Simulation summary

According to DFT-PBEsol, SnGeSi in Imm2 (-0.8% biaxial strain in the (100) plane) has an electronic DOS in a window of about ±0.2 eV centered on the Fermi energy of 0.075 states/eV per atom, an elastic strain energy of 1.362 meV/atom and an avg. in-plane stress (+ = tension) of -1.056 GPa.

At the DFT-PBE level, trigonal ordered CdS₀.₅Se₀.₅ in No. 156 ((0001)-plane biaxial strain: -3.6%, cell clamped out of plane) (remark: doubtful) shows a static ε_r of 9.9.

At the DFT (LDA) level, trigonal SnReS₂Se₂ in No. 156 shows a cell volume per atom of 20.2 Å3/atom.

According to DFT-PBE, rhombohedral Cd₇S₆Se in No. 160 ((0001)-plane biaxial strain: -1.5%, cell clamped out of plane) has a mean nearest-neighbour distance of 2.552 Å, a shortest Cd–X distance (X in the first shell) of 2.540 Å and a longest Cd–neighbour distance in the first coordination sphere of 2.654 Å.

At the SevenNet-0 (machine-learned potential) level, monoclinic Co₃PdSiGe in No. 6 shows an E_f of -0.34 eV/atom.

According to DFT-PBE, Pb2Ru2N3F3 in Fmm2 (remark: doubtful) has a cell volume per atom of 18.1 Å3/atom.

At the DFT-PBEsol level, cubic perovskite BaRuO₃ in No. 221 (ε_[111] = -1%, uniaxial) shows a cell volume per atom of 12.5 Å3/atom. In the lab, unstrained BaRuO3 (R-3m) shows a volume of 13.78 Å³/atom (diffraction).

According to rSCAN, BC8 C (-1.2% (110) biaxial strain) has a m_h* (harmonic average over directions) of 0.461 m0. In the lab, C (diamond, Fd-3m) shows a hole mass of 1.1 m_e (single crystal, effective mass from Hall data, natural p-type, Hall measurements).

According to DFT-PBE, monoclinic ruthenium nickel germanide RuNiGe₂ in No. 4 (+1.5% (010) biaxial strain) has a unit-cell parameter a of 4.827 Å, a unit-cell parameter b of 4.757 Å, a unit-cell edge length c of 4.884 Å, a calculated density of 9.032 g/cc, a mean nearest-neighbour distance of 2.458 Å and a shortest Ru–X distance (X in the first shell) of 2.476 Å.

According to DFT-PBEsol, a nanosheet of ScInSb₂S₆ has a mean nearest-neighbour distance of 2.566 Å, a thickness between the outermost atoms of 6.313 Å, a unit-cell parameter a of 3.770 Å, a unit-cell parameter b of 6.735 Å and an average distance from the S site to the atoms in its nearest-neighbour shell of 2.685 Å.

According to PBE0@PBE, orthorhombic Sb₂Se₃ in No. 62 (+1% (100) biaxial strain) has a calculated E_g^dir of 1.901 eV. Measurements on unstrained Sb2Se3 (orthorhombic, Pnma) find a smallest direct gap of 1.17 eV (298 K).

According to PBE+D3(BJ), hexagonal TaAsCl in No. 187 (P6̄m2 chemical order, 0% hetero-pairs) has a calculated bandgap energy of 0.00 eV.